Calculated properties

## Rb2ReCl6 [Fm-3m], (111) surface, 17.2 Å film
HSEsol results
remark: not the ground state
total magnetic moment per atom: 0.33 μB per atom

## Mg2Zn3S5 [Imm2]
r2SCAN meta-GGA results
theoretical smallest direct gap: 3.100 eV

## delafossite AgInO2 [R-3m], substitutional Sc on the In site, 1-in-7 replacement
HSE06 hybrid DFT results
remark: doubtful: it includes the strain energy of another functional's geometry
substitution energy E_sub: -5.09 eV

## A15 Nb3Pb [Pm-3n]
HSE06 hybrid DFT results
cell volume per atom: 18.9 A^3/atom
lab value: volume 18.30 Å³/atom (diffraction)

## RbY2TlS4 [P-6m2], (11-20) surface plane, 10.0 Å slab
GGA-PBEsol results
surface energy per unit area: 0.67 J/m²

## PrRu2P2 [I4/mmm]
r2SCAN meta-GGA results
theoretical Eg: 0.00 eV

## Fe4Co3PtNi2 [P4mm], (110) surface, 4.0 Å film
GGA-PBEsol results
density of states N(E) averaged over approximately EF ± 0.2 eV: 0.841 states/eV per atom
degree of spin polarisation around EF: -52.23 %
largest local spin magnetic moment μ_spin: 2.895 μ_B

## Zn3Cd3S2SeTe3 [Cm]
HSE06 hybrid DFT results
average distance d_avg from Cd to the 4 nearest atoms: 2.677 Å
average distance d_avg from Zn to the 4 nearest atoms: 2.570 Å

## ZrTa2SiC4 [P3m1], (11-20) surface plane, 8.4 Å slab
HISS+SOC results
remark: doubtful: this k-mesh is coarse for a metal
workfunction: 3.48 eV

## Fe3Co4 [I4/mmm]
PBEsol+DMFT results
max. long-lived d moment (PM state): 2.381 μ_B
maximum equal-time d-shell moment: 2.658 μ_B

## Zr2AuAg [P4/mmm], neutral C interstitial, 32-atom simulation cell, with respect to the elemental phases
GGA-PBEsol results
formation enthalpy: -0.24 eV

## Hf3TiAs4 [P3m1], substitutional Nb on the Ti site, 1-in-4 replacement
DFT-LDA results
density of states N(E) averaged over approximately EF ± 0.4 eV: 0.381 states/eV per atom